ZrGeO4 (I-4m2)
functional: PBEsol
cell volume per atom: 12.5 Å^3/atom
expt.: ZrGeO4 (I41/a): volume = 10.41 Å³/atom (diffraction)

ZrWTi2Si4 (Pmm2)
functional: r2SCAN+rVV10
average DOS within approximately ±0.2 eV of the Fermi level: 0.494 states/eV per atom